First-principles data

Calculations on a neutral Mo vacancy in MoVTe4 (P-6m2) (24-atom cell) with rev-vdW-DF2 yield a mean outward shift of the defect site's first shell of neighbours of -0.066 Å and a largest shift of a host atom of 0.084 Å. Calculations on a neutral Te-site vacancy (site 1 of 2) in Sn$_{2}$S$_{2}$SeTe (P1, No. 1) (supercell size: 24 atoms, reference: pure elements) with r²SCAN+D3(BJ) (remark: doubtful: it includes the strain energy of another functional's geometry) yield a formation energy of 1.0 eV. Calculations on a neutral cadmium vacancy (next to 1 S and 3 Te) in Cd3SSeTe (P3m1) (cell size N_atoms = 24) with PBE+D3(BJ) yield a calculated widest gap near the Fermi level of 0.319 eV and a calculated gap between filled and empty levels of 0.000 eV. With DFT (r2SCAN), we obtain for a NaTaN$_{2}$(11-20) slab (R-3m, No. 166) (4.7 Å thick layer) a calculated smallest direct gap of 0.715 eV. Experiment gives bulk InN (wurtzite, P63mc) a band gap of 0.7 eV (298 K, approximate). Calculations on the (11-20) surface of indium nitride (InN) (5.4 Å thick layer) with HSEsol yield a calculated band gap of 1.2 eV. With PBE+D3(BJ), we obtain for Sb substituting for Te (site 5 of 5) in CdHg$_{6}$Se$_{2}$Te$_{5}$ (R3m, No. 160) (dopant: Sb, 6.67%) (remark: doubtful: the moment doesn't fit the electron count, so bands are partly filled on this k-mesh) a net spin moment of the cell of 0.701 μB and a largest spin moment on one atom of 0.044 μB. Measurements on SnO (P4/nmm) find an electron affinity of 3.8 eV (printed film about 4 nm thick, UPS). With PBEsol+D3(BJ), we obtain for a sheet of alpha-SnO (P4/nmm) (3 layers) an electron affinity of 3.8 eV. With DFT (PBEsol), we obtain for Nb$_{3}$SbO$_{10}$ (Cm, No. 8) a volume of 14 Å³ per atom. With DFT (PBEsol), we obtain for Ge substituting for Al (site 1 of 2) in Al$_{2}$TaNbO$_{8}$ (Cm, No. 8) (1 in every 6 substituted) a lattice constant a of 12.20 Å, a lattice constant b of 3.775 Å, a lattice constant c of 6.482 Å, a mean distance from the doped site to its 6 nearest neighbours of 1.906 Å and a change in volume per atom of 0.667 %. Calculations on the (100) surface of Zn5S4Te (I-4m2) (7.8 Å film) with PET-OMat-S+D3(BJ) (machine-learned potential) (remark: doubtful: the cells may differ in a second way, such as a distortion that only some of them made, so their differences needn't come from the stated change) yield a surface energy of 0.6 J/m². With DFT (r2SCAN), we obtain for K$_{2}$Pb$_{2}$Si$_{2}$O$_{7}$ (P-3, No. 147) (remark: doubtful: it includes the strain energy of another functional's geometry) a formation energy of -2.4 eV per atom. Calculations on a Cd$_{2}$ZnTe$_{3}$(11-20) slab (P3m1, No. 156) (6.7 Å thick layer) with hybrid DFT (HSE06) yield an ionization energy of 5.7 eV. Calculations on a neutral Al-site vacancy (site 2 of 2) in ScInAl$_{2}$O$_{6}$ (R3, No. 146) (40-site supercell) with DFT (PBE) yield a net spin moment of the cell of 3 μB and a largest spin moment on one atom of 0.356 μB. Calculations on a two-dimensional structure of HfZr$_{3}$Se$_{8}$ (P-3m1, No. 164) (3L) with HSE06@PBE yield a calculated smallest direct gap of 1.054 eV. With DFT (r2SCAN), we obtain for a MnP-type chromium phosphide(1 0 0) slab (7.9 Å thick layer) (remark: doubtful) a work function of 5.0 eV. As measured, TaNO (P21/c) has a volume of 10.66 Å³/atom (diffraction). Calculations on beta-TaNO (P21/c) with SevenNet-0 (machine-learned potential) yield a volume of 11 Å³ per atom.